Calculations on ThOTe (P4/nmm) with r2SCAN0 (remark: it relaxed far from the starting structure) yield a lattice parameter a of 4.025 Å and a c-axis length of 8.981 Å. In the lab, it shows a = 4.12, c = 7.56 Å (PbFCl type, X-ray diffraction).

Calculations on RbSb (P212121) with r²SCAN yield a lattice parameter a of 7.259 Å, a cell parameter along the b axis of 7.410 Å and a c-axis length of 12.917 Å. When RbSb (P212121) is measured, a = 7.315, b = 7.197, c = 12.815 Å (on the paper's own axes).

With optB86b-vdW, we obtain for KCu4AsS4 (P21) a lattice parameter a of 6.491 Å, a cell parameter along the b axis of 6.354 Å, a c-axis length of 9.548 Å and a β of 102.44 degrees.

With SCAN, we obtain for A15 Nb3Pb (Pm-3n) a lattice parameter a of 5.336 Å. Measurements on it find a = 5.333 Å (diffraction).

Calculations on Th2S3 (dithorium trisulfide) (Pnma) with HSE06 yield a lattice parameter a of 10.811 Å, a cell parameter along the b axis of 3.917 Å and a c-axis length of 10.924 Å. Experimentally, it has a = 10.99, b = 3.96, c = 10.85 Å (diffraction, on the paper's own axes).

With rVV10, we obtain for Bi12SiO20 (bismuth silicon oxide) (I23) a lattice parameter a of 10.242 Å. In the lab, it shows a = 10.1 Å (cubic, single crystal).

Calculations on inverse spinel ferrous orthotitanate (Imma) with BEEF-vdW yield a lattice parameter a of 5.924 Å, a cell parameter along the b axis of 6.030 Å and a c-axis length of 8.681 Å.

Calculations on chalcopyrite silver aluminium telluride with OFR2 yield a lattice parameter a of 6.307 Å and a c-axis length of 12.038 Å. Experimentally, it has a = 6.309, c = 11.85 Å (chalcopyrite, 298 K).

With PBEsol, we obtain for Rh (metallic rhodium) a lattice parameter a of 3.780 Å. Measurements on Rh (Fm-3m) find a = 3.804 Å (cF4).

With revTPSS, we obtain for Be4B (tetraberyllium boride) (P4/nmm) a lattice parameter a of 3.337 Å and a c-axis length of 7.007 Å. Experimentally, it has a = 3.38, c = 7.06 Å (295 K).

Calculations on LiSrAl3N4 (P-1) with optB88-vdW yield a lattice parameter a of 5.862 Å, a cell parameter along the b axis of 7.500 Å, a c-axis length of 9.954 Å, an α of 83.67 degrees, a β of 76.85 degrees and a lattice angle γ of 79.60 degrees.

Calculations on ε-tellurium(IV) iodide with MS2 yield a lattice parameter a of 17.446 Å and a c-axis length of 12.075 Å. Experiment gives TeI4 (I41/amd) a = 16.12, c = 11.2 Å (tetragonal, X-ray diffraction).